Calculated properties

With HISS, we obtain for Ga2GeS (space group I-42d) a calculated minimum direct band gap of 2.018 eV and a harmonic mean of the directional hole effective masses of 0.392 m₀.
Calculations on ScIrCoIn (space group F-43m) with SevenNet-l3i5 (machine-learned potential) yield a ΔEf of -0.45 eV atom⁻¹.
In experiments on unstrained Ta2O5 (Amm2), the band gap is 4.0 eV (powder, diffuse reflectance). Calculations on Ta2O5 (space group Cmmm) (+2.4% biaxial strain in the (010) plane) with PBEsol yield a calculated minimum direct band gap of 2.459 eV.
With r2SCAN, we obtain for Al3As2Bi (space group Imm2) (on the lattice of Al3As2Sb) (remark: without LO-TO splitting) a highest Γ-point phonon frequency of 364 cm-1.
Calculations on Fe2Co2Al (space group R-3m) with PBEsol yield a net spin moment of 1.49 Bohr magnetons per atom.
Calculations on NbTaWMo (space group Pmmm) with PBEsol yield a Poisson's ratio (Voigt–Reuss–Hill average) of 0.346, a polycrystalline P-wave velocity of 5.079 km/s, a polycrystalline shear wave velocity of 2.463 km/s and a Debye temperature from elastic constants of 324.4 K.
With r2SCAN, we obtain for Li4Sr3SnGeN6 (space group Cm) a cell parameter a of 6.167 angstrom, a b-axis lattice constant of 10.40 angstrom, a c-axis lattice parameter of 6.418 angstrom, a D_calc of 4.572 g/cm3, an avg. NN distance rNN of 2.081 angstrom and a lattice parameter β (conventional cell) of 92.70 °.
Calculations on Cd4SSeTe2 (space group I-42m) with Stillinger-Weber (force field) yield a VRH shear modulus G of 25.47 GPa, a Young's modulus (Voigt–Reuss–Hill average) of 64.98 GPa, an elastic tensor component C11 of 74.87 GPa, an elastic tensor component C12 of 32.50 GPa, an elastic tensor component C13 of 35.71 GPa and an elastic tensor component C33 of 77.46 GPa.
With PBEsol, we obtain for Ta5ZrCN2 (space group P3m1) an elastic tensor component C33 of 466.9 GPa, an elastic tensor component C44 of 122.7 GPa, a Poisson's ratio (Voigt–Reuss–Hill average) of 0.285, a polycrystalline P-wave velocity of 5.609 km/s, a polycrystalline shear wave velocity of 3.074 km/s and a Debye temperature from elastic constants of 426.2 K.
With CHGNet 0.3.0 (machine-learned potential), we obtain for CsSrH2F (space group P4/mmm) (+1% biaxial strain in the (001) plane) an atomic volume of 23.6 Å³ per atom.
Calculations on Sr2CaInO (space group P4/mmm) with MS-PBEl (remark: doubtful) yield a DOS within ~0.2 eV of EF of 0.463 states/eV per atom.
Calculations on Be2CuGaS4 (space group I-42m) with r2SCAN yield a harmonic mean of the directional hole effective masses of 0.655 m₀.